With HSE, we obtain for triclinic NbTiBiO6 (P1, no. 1) a calculated energy band gap of 3.8 eV. With r2SCAN+rVV10, we obtain for tetragonal ordered GaSb0.25P0.75 (I-42m, no. 121) a net magnetization of 0.0 μB/atom. Calculations on rhombohedral SrNi2As2O8 (R-3, no. 148) with r2SCAN+U, with HSE06's ε∞ yield a static k value of 15. With HSE, we obtain for tetragonal ZnCdSi2P4 (I-4, no. 82) a calculated energy band gap of 2.1 eV. Calculations on a (01-12)-oriented rhombohedral Sc3AsTe2 surface (R-3m, no. 166) with r²SCAN (remark: on (01−12), next to Sc) yield a r2SCAN E_act for surface dissociation of H2 (gas-phase initial state) of 0.3 eV, a dissociation barrier of adsorbed H2 (r2SCAN) of 0.49 eV, a transition-state (TS) energy for H2 splitting at the r2SCAN level of 0.30 eV and an EFS(H2 dissociation, adjacent fragments, r²SCAN) of -0.15 eV. Calculations on orthorhombic Ta3NaN5 (Cmcm, no. 63) with r²SCAN yield an atomic volume of 12 Å3/atom. In experiments on it, the volume is 11.69 Å³/atom (diffraction). With r²SCAN, we obtain for langasite-type NbGa3Ca3Si2O14 a bulk elastic modulus of 111 GPa. With r²SCAN, we obtain for orthorhombic Co2Ca3O7 (Cmc21, no. 36) an E_f of -2.2 eV atom⁻¹. With r²SCAN, we obtain for rhombohedral Al3Ta (R-3m, no. 166) an atomic volume of 17 Å3/atom. Experimentally, Al3Ta (I4/mmm) has a volume of 15.75 Å³/atom (293 K, diffraction). With HSE, we obtain for monoclinic AgTbBaS3 (C2/m, no. 12) (remark: 4f levels left out) a calculated energy band gap of 1.9 eV. Calculations on a (010)-oriented orthorhombic Au4YSi2 surface (Cmmm, no. 65) with r²SCAN yield a non-dissociative N2 adsorption energy with the r2SCAN functional of -0.12 eV. With HSE, we obtain for triclinic Nb24ErLa7O72 (P1, no. 1) (remark: 4f levels left out) a calculated energy band gap of 3.5 eV. Calculations on a (101)-oriented tetragonal Be4V surface (I4/mmm, no. 139) with r²SCAN yield a work function Φ of 4.5 eV. With the study of a defect in HSE06 (with r2SCAN+rVV10's lattice and size correction), we obtain for a F atom occupying a Te lattice site in tetragonal BeZnTe2 (P-4m2, no. 115) an acceptor transition level of the defect above the valence band maximum (HSE06) of 1.19 eV, a HSE06 depth of the defect's deepest level from the nearer band edge of 1.19 eV and a F donor level below the conduction band minimum (HSE06) of 1.31 eV. With HSE06+D3, we obtain for stannite CdAg2GeSe4 an E_f of -0.3 eV atom⁻¹. Calculations on the (101) surface of Sr2RhZn (Pnma) (slab: large) with r²SCAN yield a r2SCAN-calculated oxygen adsorption energy ΔE_O of -2.18 eV, an E_ads of CO (r2SCAN) of -2.15 eV and a r²SCAN adsorption energy difference ΔE_O − ΔE_CO of -0.028 eV.